Calculations on Ga₇AlP₆Sb₂ [No. 6] with MS2 yield a calculated lowest direct band-gap energy E_dir of 0.468 eV. With GGA-PBEsol, we obtain for 2H-AgInO2 [P63/mmc] a calculated lowest direct band-gap energy E_dir of 1.000 eV. As measured, AgInO2 (3-layer polytype, R-3m) has a smallest direct gap of 3.0 eV (powder, diffuse reflectance). Calculations on Sr2PbHfO6 [Fm-3m] with HSE yield a calculated lowest direct band-gap energy E_dir of 4.159 eV. Calculations on ordered Zr₀.₅Ti₀.₅O₂ [No. 65] (+1% biaxial strain in the (001) plane, other dimensions held) with PBEsol+U yield a calculated lowest direct band-gap energy E_dir of 2.542 eV. When unstrained Zr0.5Ti0.5O2 (alloy, Pbcn) is measured, the band gap is 3.65 eV (diffuse reflectance at room temperature). Calculations on MgCdZn₂O₄ (magnesium cadmium zinc oxide) [No. 8] (+3% uniaxial strain along [010]) with r²SCAN yield a calculated lowest direct band-gap energy E_dir of 1.368 eV. Calculations on ordered Ge₀.₅Sn₀.₅O₂ [No. 65] with GW (G₀W₀@PBE) yield a calculated lowest direct band-gap energy E_dir of 2.504 eV. With HSE06@PBE, we obtain for 3R-MoSe2 [R3m] (-3% biaxial strain in the (0001) plane, other dimensions held) a calculated lowest direct band-gap energy E_dir of 2.087 eV. As measured, unstrained MoSe2 (2H, P63/mmc) has a smallest direct gap of 1.69 eV (single crystal, 77 K, A exciton series limit, E perpendicular to c, exciton absorption series). With GGA-PBEsol, we obtain for KRbO₈I₂ [No. 166] (remark: doubtful) a calculated lowest direct band-gap energy E_dir of 2.521 eV.